Calculated properties

A neutral Zr-on-Ta antisite in ZrTaC2 in P4/mmm (32-atom cell) was studied in PBE, where its average outward displacement of the defect's nearest neighbors equals 0.050 Å and its greatest distance moved by any host atom equals 0.056 Å. Within PBE0@PBE, a neutral Se-on-Te antisite (next to 2 Bi and 4 Sb) in a sheet of BiSbSe2Te (20-atom cell) is found to have an electron affinity (EA) of 4.4 eV. AuCoFe2 in Pmmm was studied in PBE (remark: without LO-TO splitting), where its highest phonon wavenumber at q = 0 (without LO–TO splitting) equals 257 1/cm. TiTa2NbO8 in P-1 was studied in PBEsol, where its enthalpy of formation equals -2.8 eV/atom. Within PBE, the (11-20) surface of Mg2CdZnO4 in R3m (4.7 Å film) is found to have an electron affinity (EA) of 4.1 eV. A neutral interstitial F atom in lithium iodate in P3 (relative to the pure elements, supercell of 30 atoms) was studied in r2SCAN, where its formation enthalpy equals 0.5 eV. Experimentally, BN (cubic, F-43m) has an electron affinity of -0.3 eV. Within LDA, a sheet of BN in P-6m2 (2 layers) (remark: doubtful) is found to have an electron affinity (EA) of 1.8 eV. Measurements on TiO2 (I41/amd) find a band gap of 3.2 eV (anatase). Within PBEsol+U, anatase titanium dioxide in I4_1/amd is found to have a calculated largest gap near EF of 2.376 eV and a calculated E_gap (HOMO-LUMO) of 2.376 eV. In the lab, undoped WO3 (phase not stated) shows a band gap of 2.7 eV (indirect, approximate). The neutral O vacancy in cubic tungsten(VI) oxide (calculated in a cell of 32 atoms) was studied in LDA (remark: doubtful: the moment doesn't fit the electron count, so bands are partly filled on this k-mesh), where its calculated largest gap near EF equals 0.410 eV and its calculated E_gap (HOMO-LUMO) equals 0.000 eV. Within PBE0@PBE, a (0001) slab of β-silicon nitride in P6_3/m (slab thickness = 7.3 Å) is found to have an ionization potential of 7.1 eV. Within r2SCAN, Al3In3N4P2 in P3m1 is found to have a density of states within about 0.4 eV of the Fermi energy of 0.064 states/eV per atom. In4PN3 in P-43m was studied in PBE+D3(BJ) (remark: doubtful: it includes the strain energy of another functional's geometry), where its enthalpy of formation equals 0.1 eV/atom. Within revPBE, the (11-20) surface of CdZnSe2 in R3m (4.1 Å film) is found to have an ionization potential of 5.6 eV. Experiment gives HfC (phase not stated) a mean surface energy of 2.13 J/m² (1723 K, multiphase equilibrium). A (001) slab of rock-salt hafnium carbide in Fm-3m (slab thickness = 14.0 Å) was studied in PBE, where its surface energy per unit area equals 1.7 J m⁻². Within LDA, TiAl2 in Cmmm is found to have a density of states within about 0.2 eV of the Fermi energy of 0.426 states/eV per atom. Within HSE03, a (11-20) slab of CuLiHBr in R3m (slab thickness = 7.5 Å) is found to have a calculated lowest direct bandgap of 3.659 eV. Within TPSS, the neutral C vacancy in Hf2CN in R-3m (relative to the pure elements, supercell of 28 atoms) (remark: doubtful: it includes the strain energy of another functional's geometry) is found to have a formation enthalpy of 2.3 eV. Within HSE06, a neutral Ti vacancy in a sheet of TiS3 (32-atom cell) (remark: doubtful) is found to have an electron affinity (EA) of 5.2 eV. The neutral Ga vacancy (site 1 of 2) in Ga2CdGeN4 in I-4 (calculated in a cell of 32 atoms) was studied in PBEsol, where its maximum site-projected spin moment equals 0.189 μ_B. A freestanding sheet of Mo2Se3Te in Pmc2_1 (2 layers thick) was studied in PBE+D3(BJ) (remark: doubtful), where its ionization potential equals 4.5 eV. In2Al3P4As in Imm2 was studied in PBEsol (remark: doubtful), where its effective mass of electrons equals 0.33 mₑ. The neutral Al vacancy in a sheet of magnesium aluminum hydride (relative to the pure elements, supercell of 44 atoms) was studied in r2SCAN, where its formation enthalpy equals 6.7 eV. The (010) surface of TiMo in Cmmm (9.2 Å film) was studied in revPBE, where its density of states within about 0.2 eV of the Fermi energy equals 1.256 states/eV per atom. The (010) surface of Na3Ag2F5 in Immm (7.3 Å film) was studied in HSE06@PBE, where its ionization potential equals 6.7 eV. Within PBE, Ge substituting for Si (site 5 of 6) in HfTiSi2 in Cm (12.5% Ge) is found to have a density of states within about 0.4 eV of the Fermi energy of 0.349 states/eV per atom. Within PBEsol, a P substitutional in carbon in R-3m (doped with 6.25% phosphorus and biaxially strained by +0.5% in the (111) plane) is found to have an a-axis lattice constant of 2.528 Å, a cell length c of 6.421 Å, a mean distance between the dopant and its 4 nearest neighbours of 1.679 Å and a volume change per atom of 4.469 %. Within PET-MAD-S 1.6 (machine-learned potential), Zn8Se2Te3S3 in Pm is found to have a mean atomic volume of 24 Å3/atom. Within PBEsol, a neutral Al vacancy (6-fold site) in InGaAl2O6 in Cm (30-atom cell) is found to have a total spin magnetic moment of the cell of 2.999 μ_B and a maximum site-projected spin moment of 0.543 μ_B. Within HSE06, the neutral Te vacancy (site 2 of 5) in Bi4P2Te5Se in P3m1 (calculated in a cell of 36 atoms) (remark: doubtful: the step to a band edge, which was taken from another method's bands, may not hold here) is found to have a calculated E_gap (HOMO-LUMO) of 0.000 eV. Within PET-OMat-S (machine-learned potential), TiZrSi2 in Pmc2_1 is found to have a Hill shear modulus of 87.37 GPa and a Hill Young's modulus EH of 217.0 GPa. C substituting for N (site 1 of 2) in Li16Nb2N8O in R-3 (1 in 8) was studied in mBJ, where its calculated largest gap near EF equals 3.102 eV and its calculated E_gap (HOMO-LUMO) equals 0.000 eV. The (100) surface of LaNi2Si2 in I4/mmm (6.1 Å film) was studied in PBE (remark: doubtful), where its density of states within about 0.2 eV of the Fermi energy equals 0.625 states/eV per atom.